First-principles data

Within r2SCAN meta-GGA, tetragonal CdZnSe2 (P-4m2) (remark: without LO-TO splitting) is found to have an ω_max(Γ) of 196 cm-1. PtAl5 (P4/mmm) (on the lattice of NiAl5) was studied in DFT (PBE), where its ρλ figure of merit for c-axis transport equals 13.67 10⁻¹⁶ Ω m². Within MACE-MPA-0 (machine-learned potential), tetragonal SrPd2As2 (I4/mmm) is found to have an E_form of -0.78 eV per atom. YInN2 (R-3m) (on the lattice of ScInN2) was studied in MACE-MPA-0 (machine-learned potential), where its lowest optical phonon frequency at Γ (imaginary shown as negative) equals 125.7 cm-1. rhombohedral CaB2PtO6 (R-3) (+1.5% biaxial strain in the (10-10) plane) was studied in HSE06@PBE, where its computed electronic band gap equals 3.81 eV. monoclinic Ga3AlN4 (Cm) was studied in HSE06@PBE, where its computed minimum direct band gap equals 3.479 eV. Experiment gives Ga3AlN4 (alloy, P63mc) a band gap of 3.95 eV (film, 106 nm, 300 K, spectroscopic ellipsometry). Within r²SCAN+SOC, monoclinic Au3Ag5Sn8 (Pm) (remark: doubtful: it includes the strain energy of another functional's geometry) is found to have an E_form of 0.00 eV per atom. Within PET-MAD-S 1.6 (machine-learned potential), Co3NiSi8 (Cmmm) (-0.5% biaxial strain in the (001) plane) is found to have a total energy per atom referenced to zero strain of 0.608 meV per atom and an average in-plane stress (σxx + σyy)/2 (tensile > 0) of -1.567 GPa.